Benchmark for Sr6(BP4O16)(PO4) (I-4c2)

Volume: expt.: 14.22 Å³/atom (298 K, diffraction) | calculated: r²SCAN 14.23 Å³/atom
Density: expt.: 3.691 g/cm³ (tetragonal, powder, X-ray density) | calculated: r²SCAN 3.69 g/cm³